formula & symmetry & method & volume per atom [A^3/atom] & experiment \\
\hline
monoclinic C$_{14}$H$_6$S$_4$ & C2/c & r²SCAN+rVV10 & 12 & volume 12.58 Å³/atom (298 K, diffraction) \\
tetragonal NiZnAl$_4$ & I4$_1$/amd & r2SCAN & 16 & - \\
Rb2Li2HfO4 & C2/m & r2SCAN & 14 & - \\
SrYCuS3 & Pnma & r2SCAN & 22 & - \\
La4ScIn3 & I4/mmm & r2SCAN & 30 & - \\
hexagonal Pd$_9$Cu$_3$B$_5$ & P$\bar{6}$2m & r2SCAN & 12 & - \\
MnPtZn4 & P21/m & r2SCAN & 14 & - \\
orthorhombic Gd$_2$ThP$_3$ & Immm & r2SCAN & 24 & - \\
tetragonal Ni$_2$FeGe & P4/mmm & r2SCAN & 12 & - \\
Ca2CuZn2As3 & P63/mmc & r2SCAN & 20 & - \\
tetragonal Co$_2$NiP & I$\bar{4}$ & r2SCAN & 11 & - \\
monoclinic K$_3$AlSe$_3$ & P2$_1$/c & r²SCAN+rVV10 & 30 & - \\
tetragonal Fe$_2$Ni$_9$Sn & P4/mmm & r2SCAN & 11 & - \\
orthorhombic SrPd$_2$In$_2$ & Pnma & r2SCAN & 23 & - \\
tetragonal La$_3$AgGa$_2$ & P4/mmm & r2SCAN & 27 & - \\
orthorhombic HoCr$_6$Ge$_6$ & Amm2 & r2SCAN & 16 & HoCr6Ge6 (P6/mmm): volume 14.59 Å³/atom (diffraction) \\
orthorhombic AuSc$_7$S$_5$ & Cmcm & r2SCAN & 19 & - \\
monoclinic Ti$_2$RuS$_4$ & C2/m & r2SCAN & 16 & - \\
rhombohedral Bi$_2$AlCrO$_6$ & R3 & r²SCAN+U & 12 & - \\
orthorhombic Ca$_2$Pd$_2$ZnAl & Ibam & r2SCAN & 21 & - \\
PbCrVO5 & C2/c & r²SCAN+U & 13 & - \\
triclinic C$_3$H$_6$N$_8$Na$_2$O$_4$ & P$\bar{1}$ & r²SCAN+rVV10 & 10 & volume 10.77 Å³/atom (153 K, diffraction) \\
tetragonal LaRh$_2$GaSi & I4mm & r2SCAN & 18 & - \\
orthorhombic Mn$_5$Sn & Cmmm & r2SCAN & 16 & - \\